Calculated properties

formula & symmetry & case & measured & theory & remark & enthalpy of formation [eV per atom] \\
\hline
WYN₃ & C2/m & - & - & DFT (r2SCAN) & - & -1.19 \\
Ba3ScAl2O9 & P-3m1 & - & - & DFT-PBEsol & - & -2.71 \\
ZrNiZnSi2 & I-4m2 & - & - & AM05 & - & -0.64 \\
V₃Te & I4̄2m & - & - & hybrid DFT (HSE06) & doubtful: it includes the strain energy of another functional's geometry & -0.03 \\
Zr₅S₆Te₄ & P3m1 & - & - & PET-OMat-S (machine-learned potential) & doubtful: it includes the strain energy of another functional's geometry & -1.28 \\
Mg₃SSe₂ & Immm & - & - & WC & - & -1.41 \\
VMnLi₄As₃O₁₂ & P1 & - & - & SOGGA & - & -1.67 \\
Ni₂CaSb₂ & C2/m & - & - & PET-OMat-S (machine-learned potential) & - & -0.49 \\
PtTaSi & Pnma & - & - & DFT-PBEsol & - & -0.77 \\
Ni₈Pt₃Fe & P2/m & - & - & SevenNet-l3i5 (machine-learned potential) & - & -0.11 \\
V₂Nb₂C₃ & C2/m & - & - & hybrid DFT (HSE06) & - & -0.73 \\
Cs4RhO4 & C2/m & - & - & MACE-MPA-0 (machine-learned potential) & - & -1.19 \\
cobalt sesquioxide & Ia3̄ & - & - & vdW-DF-C09 & - & -1.22 \\
Co₃AgNb₂ & R3̄m & - & - & MACE-MPA-0 (machine-learned potential) & - & 0.17 \\
AgAlHfSe4 & I-4 & - & - & DFT (r2SCAN) & - & -0.94 \\
lead zirconium oxide & R3̄c & - & - & LAK & doubtful: it includes the strain energy of another functional's geometry & -2.81 \\
Cd₃Au₄Hf₂ & P3̄m1 & - & - & PET-MAD-S 1.6 (machine-learned potential) & - & -0.33 \\
In₂AuNi₂Cu & Cmmm & - & - & PET-OMat-S (machine-learned potential) & - & -0.03 \\
full-Heusler GaCo₂Fe & - & - & formation enthalpy -103 kJ/mol (give or take 0.027, at 298 K, by direct synthesis calorimetry) & BEEF-vdW & - & -0.23 \\
Ti₅Co₆Ta & Cmmm & - & - & vdW-DF & doubtful: it includes the strain energy of another functional's geometry & -0.34 \\
InCu₂Ni₂Pd & P3m1 & - & - & DFT (r2SCAN) & - & -0.04 \\
TiPd3Si5 & Imm2 & - & - & LAK & doubtful: it includes the strain energy of another functional's geometry & -0.07 \\
HfTeSe₄ & C2/m & - & - & MS2 & doubtful: it includes the strain energy of another functional's geometry & -0.68 \\
aurous iodide & Cmcm & - & AuI (P42/ncm): formation enthalpy 0.8 kJ/mol (298 K) & PET-OMAD-S+D3(BJ) (machine-learned potential) & - & -0.08 \\
Hf₄Se₅S₃ & Pm & Pm atomic arrangement with 50% mixed pairs & - & r²SCAN+D3(BJ) & - & -1.67 \\
Au2CuSnTe4 & I-42m & - & - & DFT (r2SCAN) & - & -0.12 \\
Rh₆CrLu & P4/mmm & - & - & DFT-PBEsol & - & -0.32 \\
rhombohedral Al4C3 & R-3m & - & formation enthalpy -209 kJ/mol (298 K) & SOGGA & - & -0.04 \\
MnCrW₂ & Fm3̄m & - & - & SCAN+rVV10 & - & 0.17 \\
ZrHf₃N₂Te₂ & P3m1 & - & - & MS-B86bl & - & -1.03 \\
CoPdPtFe & I4̄m2 & - & - & SevenNet-l3i5 (machine-learned potential) & - & -0.08 \\
RuCuI₆ & C2/m & - & - & rev-vdW-DF2 & - & -0.37 \\